First-principles data

Crystal  Symmetry  System  Functional  Calculated band-gap energy [eV]  expt.
CaMg$_2$Bi$_2$  P$\bar{3}$m1, no. 164  -  GGA-PBEsol  0.51  -
Na2TaNbO6  P4/mmm  -3% biaxial strain in the (001) plane  PBE0@PBE  4.38  -
La2ZnTi3O10  I-4m2  -0.5% biaxial strain in the (001) plane  GGA-PBE  2.10  -
C15 TaV$_2$  -  [001] axis strained uniaxially by +1%  r2SCAN+D3(BJ)+SOC  0.00  unstrained TaV2 (C-15, Fd-3m): band gap 0 eV (a metal, no gap)
Cu$_2$CoSnS$_4$  Fmm2, no. 42  -  mBJ  0.45  -
PTaO$_4$  Cmmm, no. 65  -  LDA (VWN)  0.00  -
Ni$_2$Cu  Fm$\bar{3}$m, no. 225  at p = 20 GPa  PW91  0.00  -
Sn$_4$Ge$_4$Se$_7$Te  Pm, no. 6  -  HSE06@PBE  1.08  -
Sn$_3$Se$_2$Te  P$\bar{3}$m1, no. 164  (0001) in-plane biaxial strain of -1.5%  HSE  0.00  -
BiAlPAs  P3m1, no. 156  -  HSEsol  0.00  -
MoSSe  -  sheet, -1.5% uniaxial strain in its plane, at right angles to a shortest lattice vector  HSE06@PBE  2.26  -
NbNO  I41md  -  LAK  1.58  NbNO (P21/c): band gap 2.1 eV (film)